Calculated properties

## wurtzite GaSb in P63mc, -1.5% uniaxial strain along [11-20], other dimensions held
PW91 results
remark: doubtful: differences from other cells or methods may come from unequal k-meshes, smearings or other settings; without LO-TO splitting
highest zone-center phonon: 223 cm⁻¹
experimental value: GaSb (F-43m): highest zone-centre phonon = 226 cm⁻¹ (by Raman scattering, on a bulk sample)